Computed values

When a neutral H interstitial in ε-InSe (P-6m2) (under -2% of biaxial strain in the (0001) plane, 32-atom cell) is calculated with revPBE+D3(BJ) (remark: doubtful: the moment doesn't fit the electron count, so bands are partly filled on this k-mesh), the net spin magnetization integrated over the cell is 0.555 Bohr magnetons and the maximum local spin moment is 0.026 Bohr magnetons.
When the (11-20) facet of GeSiCSn (P3m1) (thickness t = 7.4 Å) is calculated with GGA-PBEsol, the calculated VBM–CBM gap is 0.27 eV.
We ran TPSS on an atomically thin sheet of WMoS3Te (remark: doubtful) and found that its electron affinity is 4.43 eV.
When the (11-20) surface of wurtzite AlP (P63mc) (9.7 Å film) is calculated with PBE+D3, the calculated VBM–CBM gap is 1.90 eV. As measured, bulk AlP (F-43m) has a band gap of 2.45 eV (300 K, indirect absorption edge).
We ran PET-OMat-S (machine-learned potential) on the (10-10) facet of 4H-zinc(II) sulfide (P6_3mc) (thickness t = 6.7 Å) and found that its surface formation energy is 0.46 J m⁻².
When an atomically thin sheet of β-gallium monosulfide (P6_3/mmc) (1 ML) is calculated with PBE+D3(BJ), the effective mass of electrons is 0.53 m_0.
We ran GGA-PBEsol on a sheet of 1T-CrTe2 (P-3m1) (3 layers) and found that its DOS within ~0.2 eV of EF is 0.581 states/eV per atom, its spin polarization P close to the Fermi level is 51.98 % and its maximum local spin moment is 2.632 Bohr magnetons.
We ran LDA on a neutral Pt-on-Cu antisite (next to 8 Cu and 4 Pt) in PtCu4 (Immm) (35-atom host supercell, Cu-rich regime) (remark: doubtful: it includes the strain energy of another functional's geometry) and found that its E_form is 0.03 eV.
When a neutral Te vacancy defect (next to 2 Al, 1 Ga and 1 In) in AlIn3Ga2Te4S4 (Pm) (28-atom supercell) is calculated with GGA-PBE (remark: doubtful: the average over energy may be far from the value at the Fermi level itself, and can even change the other way), the DOS within ~0.4 eV of EF is 0.112 states/eV per atom.
We ran GGA-PBE on the (010) surface of RbKLa2Te4 (C2/m) (7.1 Å film) and found that its electron affinity is 2.85 eV.
We ran GGA-PBEsol on GaAl3As2SbP (Pm) and found that its length of lattice vector a is 7.024 Å, its b is 4.060 Å and its c is 7.031 Å.
We ran GGA-PBEsol on Ga3AlAs4 (Pm) and found that its effective mass of electrons is 0.05 m_0.
When the (100) facet of SnPb2CGe2 (I-4m2) (thickness t = 6.2 Å) is calculated with r²SCAN+SOC, the work function Φ is 4.26 eV.
We ran PBE+D3(BJ) on Br substituting for Se (site 5 of 8) in TaWMo2Se8 (P3m1) (1 in 24) and found that its DOS within ~0.4 eV of EF is 0.157 states/eV per atom.
When GaAlTeO6 (P-42_1m) is calculated with GGA-PBE, the length of lattice vector a is 4.567 Å, the c is 8.974 Å, the theoretical density is 5.682 g/cm3, the mean distance to the closest neighbouring atom is 1.933 Å and the shortest interatomic distance d_min is 1.904 Å.
When a neutral O vacancy defect (site 2 of 4) in ZrTi3O8 (P2/m) (48-atom supercell, referenced to the pure elements) is calculated with r²SCAN (remark: doubtful), the E_form is 5.09 eV.
We ran r²SCAN on Ag substituting for Pt in CoPtSi2 (Pmn21) (1 in 8) and found that its DOS within ~0.4 eV of EF is 0.229 states/eV per atom.
When a sheet of WMoO6 (Pm) (1 layer) is calculated with LDA (remark: doubtful), the electron affinity is 7.34 eV.
When TiTaCN (R3m) is calculated with MS2, the DOS within ~0.4 eV of EF is 0.325 states/eV per atom.
When Sr2Li2AlSn (P6_3mc) is calculated with GGA-PBEsol, the atomic volume is 27.5 Å^3/atom.
When the (100) facet of SrCu2O3 (Pmmn) (thickness t = 6.0 Å) is calculated with GGA-PBE, the mean distance to the closest neighbouring atom is 2.020 Å, the geometric slab thickness excluding atomic radii is 4.104 Å and the shortest interatomic distance d_min is 1.873 Å.
When TaAsO5 (C2/c) is calculated with GGA-PBE, the atomic volume is 14.2 Å^3/atom.
We ran GGA-PBEsol on a (100) film of SrAl4 (about 9 Å thick) (remark: doubtful) and found that its DOS within ~0.2 eV of EF is 0.411 states/eV per atom.
We ran PET-OMat-S (machine-learned potential) on Ga2AlAs2N (Pm) and found that its K0 is 81 GPa.
When the (001) facet of RuCo6 (C2/m) (thickness t = 5.5 Å) is calculated with GGA-PBEsol, the work function Φ is 4.25 eV.
We ran LDA on Mg2Hg3ZnTe6 (Cm) and found that its effective mass of electrons is 0.04 m_0.
We ran SevenNet-0+D3(BJ) (machine-learned potential) on Sr2CaGa3Ge3H3 (R3) and found that its K0 is 47 GPa.
When C incorporated on the N sublattice in zirconium mononitride (ZrN) (Cmcm) (6.25% C doping, -1.5% biaxial strain in the (11-20) plane) is calculated with GGA-PBEsol, the length of lattice vector a is 3.202 Å, the b is 5.400 Å, the c is 5.360 Å, the mean distance between the dopant and its 6 nearest neighbours is 2.263 Å and the change in cell volume per atom is 0.285 %.
When the (11-20) facet of InGaNAs (P3m1) (thickness t = 7.5 Å) is calculated with GGA-PBEsol, the electron affinity is 4.53 eV.
We ran PW91 on MgCd7S4Te2Se2 (Pm) and found that its hole conductivity effective mass (directional harmonic mean) is 0.250 m_0.
We ran PET-OMAD-S (machine-learned potential) on a neutral Si vacancy defect (next to 1 Mo, 1 Nb, 9 Si and 3 Ta) in TaNbMoSi6 (P2) (36-atom supercell, referenced to the pure elements) and found that its E_form is 1.95 eV.
We ran r²SCAN on Ba incorporated on the Sr sublattice in Sr2InAl7 (C222) (25% Ba doping) and found that its length of lattice vector a is 6.440 Å, its b is 11.24 Å, its c is 6.438 Å, its mean distance between the dopant and its 16 nearest neighbours is 3.564 Å and its change in cell volume per atom is 1.251 %.